Calculated properties

With LDA, we obtain for Y3AgO6 (P2/m) (on the lattice of La3AgO6) a calculated direct band gap of 0.705 eV. Calculations on Li₂MgSiTe₄ (I-42m) (uniaxial [100] strain of -1%) with HSE06 yield a calculated direct band gap of 2.249 eV. With LDA, we obtain for Zn₃CdBe₃Se₇ (R3m) (in the unit cell of Be₃CdZn₃S₇) a calculated direct band gap of 1.450 eV. With DD-RSH-CAM, we obtain for MgBaPH (P6₃mc) ((0001)-plane biaxial strain: -3%, cell clamped out of plane) a calculated direct band gap of 2.603 eV. Calculations on SrCuTeF (P4/nmm) (+1.2% uniaxial strain along [100]) with HSE06 yield a calculated direct band gap of 2.478 eV. Calculations on Al₂In₂AsP₃ (P3m1) with LC-ωPBE yield a calculated direct band gap of 6.519 eV. Calculations on Zn₂MgCl₆ (C2/m) (in the unit cell of MgCd₂Cl₆) with TASK yield a calculated direct band gap of 6.042 eV. Calculations on AgH2N (P-421m) with HSEsol yield a calculated direct band gap of 1.244 eV. With HISS, we obtain for TiCu₃LiSe₄ (P-43m) a calculated direct band gap of 2.991 eV, a harmonic average of the effective mass of holes over crystal directions of 0.574 m₀, a Voigt–Reuss–Hill shear modulus of 21.40 GPa, a Hill-averaged Young's modulus of 55.16 GPa, an elastic modulus C11 of 77.28 GPa and an elastic modulus C12 of 26.74 GPa. With GW (G0W0@HSE06), we obtain for stannite CdCu₂SiTe₄ (I-42m) ((110) biaxial strain, ε = +2%) a calculated direct band gap of 1.077 eV. Calculations on Al₃GaIn₂Sb₆ (P31m) with HSE06 yield a calculated direct band gap of 1.083 eV. Calculations on SrBa₂SO₆ (Fm-3m) (at 1.5 GPa) with r2SCAN yield a calculated direct band gap of 4.386 eV. Calculations on Al₅P₂AsN₂ (I-4m2) with vdW-DF3-opt1 yield a calculated direct band gap of 1.701 eV. With r2SCAN+D3(BJ), we obtain for AuPS2 (Cm) (+1.6% uniaxial strain along [001]) a calculated direct band gap of 0.903 eV. Calculations on Cd₅MgS₂Te₄ (P3m1) with HSE06 yield a calculated direct band gap of 1.072 eV. With r2SCAN, we obtain for BiCuS₂ (Pnma) (uniaxial [001] strain of -1.6%) a calculated direct band gap of 0.825 eV. When unstrained BiCuS2 (Pnma) is measured, the band gap is 1.65 eV (approximate value). With HSE06, we obtain for ZnCd₂BeSe₄ (R3m) a calculated direct band gap of 1.860 eV. With HSE06, we obtain for Cs3Au2Br (Immm) (at 2 GPa) a calculated direct band gap of 3.087 eV. With GLLB-SC, we obtain for Zn₂MgSSe₂ (I-4m2) ((100)-plane biaxial strain: +3%, cell clamped out of plane) a calculated direct band gap of 2.968 eV. Calculations on Pb₂AlFe₄V (R-3m) with HSE06 yield a calculated direct band gap of 1.172 eV. Calculations on Al₂GaN₃ (P-3m1) (at 12 GPa) with HSE06 yield a calculated direct band gap of 5.987 eV. In the lab, Al2GaN3 (alloy, P63mc) shows a band gap of 4.87 eV (film, optical transmittance and reflectance). Calculations on InVO4 (Cmcm) (+0.75% biaxial strain in the (100) plane) with DD-r2SCANH yield a calculated direct band gap of 5.899 eV. Calculations on Al₃GaP₃As (Pm) with evGW0@r2SCAN yield a calculated direct band gap of 2.568 eV. Calculations on CaNa₂GeCl₆ (R3) ((0001) biaxial strain, ε = -1.5%) with HSE06 yield a calculated direct band gap of 5.147 eV. With DD-r2SCANH, we obtain for Bi2Ti4O11 (C2/m) a calculated direct band gap of 4.338 eV. Calculations on Mg₄GeSn (R-3m) with SCAN (remark: doubtful: the gap is so narrow that the bands may be crossed or inverted) yield a calculated direct band gap of 0.490 eV. With r2SCANh, we obtain for MgHgZn3Te5 (R3m) a calculated direct band gap of 1.415 eV. Calculations on InGa2AlP4 (I-42m) with HSE06 yield a calculated direct band gap of 2.325 eV. Calculations on chalcostibite CuSbS₂ (Pnma) with DD-r2SCANH yield a calculated direct band gap of 1.552 eV. When it is measured, the smallest direct gap is 1.41 eV (orthorhombic chalcostibite, powder, UV-VIS-NIR diffuse reflectance). Calculations on ZnTeO4 (P2/c) (+2.4% biaxial strain in the (010) plane) with HSE06 yield a calculated direct band gap of 2.861 eV, a strain energy E_s of 10.62 meV per atom and a mean biaxial stress (tension positive) of 6.181 GPa. Calculations on SnZrSSe₃ (P3m1) (at 0.5 GPa) with RS-DDH yield a calculated direct band gap of 1.685 eV. Calculations on Na₆K₃As₂P (Immm) ((010)-plane biaxial strain: +3%, cell clamped out of plane) with r2SCAN+D3(BJ)+SOC yield a calculated direct band gap of 0.951 eV.